Simulation summary

Experiment gives TlInS2 (P63/mmc) a volume of 23.63 Å³/atom (diffraction). With LDA, we obtain for TlSe-type thallium indium disulfide a mean atomic volume of 24 Å³ per atom.
With LAK, we obtain for AlB2N2P (P3m1) (-3% biaxial strain in the (0001) plane) (remark: doubtful: so small a gap may close between the k-points) a calculated E_gap of 0.1 eV.
With r2SCAN, we obtain for BInPSb (P3m1) a ρ_calc of 5.603 g/cc, an average nearest-neighbour interatomic distance of 2.226 Å, a lattice constant a of 3.201 Å, a unit cell dimension c of 9.296 Å and an avg. 1NN shell distance (Sb site) of 2.350 Å.
With PET-OMAD-S (machine-learned potential), we obtain for AlCHfW (P-6m2) an elastic tensor component C44 of 126.4 GPa, a Poisson's ratio ν_H in the Hill approximation of 0.241, a polycrystalline longitudinal elastic wave velocity v_l of 5.190 km/s, a S-wave velocity of the polycrystalline material of 3.032 km/s and a Θ_D (elastic) of 411.6 K.
Calculations on ordered Mg0.5Zn0.5Se (P3m1) (+1% biaxial strain in the (0001) plane) with PBEsol yield a hole effective mass m_h* harmonically averaged over directions of 0.331 m₀, a ΔE vs. the undeformed cell of 1.325 meV per atom and an average in-plane stress (tensile positive) of 0.937 GPa.
With PET-OMAD-S+D3(BJ) (machine-learned potential), we obtain for Cd2Te3Zn (I-4m2) a mean atomic volume of 31 Å³ per atom.
In the lab, KI (Fm-3m) at ambient pressure shows a volume of 43.78 Å³/atom (diffraction). Calculations on KI (Fm-3m) (at 4 GPa) with RPBE yield a mean atomic volume of 39 Å³ per atom.
With SevenNet-l3i5 (machine-learned potential), we obtain for ordered Hf0.5Zr0.25Ti0.25N (P4mm) a mean atomic volume of 11 Å³ per atom.